DFT results

Task: estimate the HSE06 result for Eu3Fe5O12 (space group Ia-3d).
Answer: G (polycrystalline average) 77.3 GPa, polycrystalline elastic modulus E 200 GPa, isotropic transverse contraction ratio 0.291, elastic stiffness c11 266 GPa, elastic stiffness c12 106 GPa and elastic stiffness c13 106 GPa
In the lab, it shows a shear modulus of 74.5 GPa (garnet, 298 K, Hill average of single-crystal stiffnesses), a Young's modulus of 192.6 GPa (garnet, 298 K, Hill average of single-crystal stiffnesses), a Poisson's ratio of 0.293 (garnet, 298 K, Hill average of single-crystal stiffnesses), a C11 of 251 GPa (garnet) and a C12 of 107 GPa (garnet).

Q: What does HSE06 give for bertrandite (Be₄Si₂O₇(OH)₂)?
A: The G (polycrystalline average) is 78.8 GPa, the polycrystalline elastic modulus E is 177 GPa, the isotropic transverse contraction ratio is 0.124, the elastic stiffness c11 is 239 GPa, the elastic stiffness c12 is 14.3 GPa and the elastic stiffness c13 is 27.5 GPa.

Q: What does revPBE+D3 give for modified-fluorite RuO₂?
A: The G (polycrystalline average) is 153 GPa, the polycrystalline elastic modulus E is 389 GPa, the isotropic transverse contraction ratio is 0.274, the elastic stiffness c11 is 469 GPa, the elastic stiffness c12 is 195 GPa and the elastic stiffness c13 is 195 GPa.

Task: estimate the r2SCAN0 result for rock-salt EuS (space group Fm-3m).
Answer: G (polycrystalline average) 38.0 GPa, polycrystalline elastic modulus E 92.2 GPa, isotropic transverse contraction ratio 0.215, elastic stiffness c11 130 GPa, elastic stiffness c12 16.1 GPa and elastic stiffness c13 16.1 GPa
As measured, it has a C11 of 130 GPa (ultrasonic velocity) and a C12 of 11 GPa (ultrasonic velocity).

Task: estimate the RPBE result for fcc Ir (space group Fm-3m).
Answer: G (polycrystalline average) 213 GPa, polycrystalline elastic modulus E 527 GPa, isotropic transverse contraction ratio 0.237, elastic stiffness c11 562 GPa, elastic stiffness c12 219 GPa and elastic stiffness c13 219 GPa
Experiment gives it a shear modulus of 210 GPa (fcc), a Young's modulus of 510 GPa, a Poisson's ratio of 0.262 (A1 (fcc)), a C11 of 580 GPa (fcc, 298 K) and a C12 of 242 GPa (fcc, 298 K).

Q: What does MS2 give for rhombohedral B₄C?
A: The G (polycrystalline average) is 192 GPa, the polycrystalline elastic modulus E is 454 GPa, the isotropic transverse contraction ratio is 0.186, the elastic stiffness c11 is 534 GPa, the elastic stiffness c12 is 118 GPa and the elastic stiffness c13 is 77.1 GPa.
When it is measured, the shear modulus is 190 GPa (300 K), the Young's modulus is 450 GPa (rhombohedral, 293 K) and the Poisson's ratio is 0.17 (ceramic, density 2.52 g/cm3).

Task: estimate the HSE06 result for NbN (space group Fm-3m).
Answer: G (polycrystalline average) 153 GPa, polycrystalline elastic modulus E 399 GPa, isotropic transverse contraction ratio 0.308, elastic stiffness c11 769 GPa, elastic stiffness c12 136 GPa and elastic stiffness c13 136 GPa
As measured, it has a shear modulus of 165 GPa (Voigt average of elastic constants measured by neutron scattering), a Young's modulus of 400 GPa (sound velocity), a Poisson's ratio of 0.26 (sound velocity), a C11 of 608 GPa (295 K, neutron scattering) and a C12 of 134 GPa (295 K, neutron scattering).

Task: estimate the revPBE+D3 result for C15 ZrCr₂.
Answer: G (polycrystalline average) 59.8 GPa, polycrystalline elastic modulus E 163 GPa, isotropic transverse contraction ratio 0.360, elastic stiffness c11 267 GPa, elastic stiffness c12 157 GPa and elastic stiffness c13 157 GPa

Task: estimate the OFR2 result for chalcopyrite CdGeAs2 (space group I-42d).
Answer: G (polycrystalline average) 30.0 GPa, polycrystalline elastic modulus E 77.6 GPa, isotropic transverse contraction ratio 0.296, elastic stiffness c11 93.2 GPa, elastic stiffness c12 49.7 GPa and elastic stiffness c13 50.8 GPa
Experiment gives it a shear modulus of 28 GPa, a Young's modulus of 76.2 GPa, a Poisson's ratio of 0.32, a C11 of 94.5 GPa (tetragonal, single crystal, 298 K), a C12 of 60.5 GPa (single crystal) and a C13 of 59.6 GPa (single crystal).

Task: estimate the vdW-DF-cx result for rock-salt EuO.
Answer: G (polycrystalline average) 69.9 GPa, polycrystalline elastic modulus E 173 GPa, isotropic transverse contraction ratio 0.238, elastic stiffness c11 239 GPa, elastic stiffness c12 46.0 GPa and elastic stiffness c13 46.0 GPa
In experiments on EuO (Fm-3m), the C11 is 192 GPa (78 K) and the C12 is 42.5 GPa (78 K).

Task: estimate the vdW-DF2 result for TbN (space group Fm3̄m).
Answer: G (polycrystalline average) 111 GPa, polycrystalline elastic modulus E 266 GPa, isotropic transverse contraction ratio 0.198, elastic stiffness c11 289 GPa, elastic stiffness c12 75.9 GPa and elastic stiffness c13 75.9 GPa

Q: What does MS2 give for cubic BaSnO₃ (space group Pm3̄m)?
A: The G (polycrystalline average) is 96.9 GPa, the polycrystalline elastic modulus E is 238 GPa, the isotropic transverse contraction ratio is 0.225, the elastic stiffness c11 is 277 GPa, the elastic stiffness c12 is 77.5 GPa and the elastic stiffness c13 is 77.5 GPa.
In the lab, BaSnO3 (Pm-3m) shows a shear modulus of 99.9 GPa (polycrystal, 95% dense, ultrasonic pulse-echo), a Young's modulus of 244 GPa (powder, ultrasonic pulse-echo) and a Poisson's ratio of 0.22 (cubic, ceramic).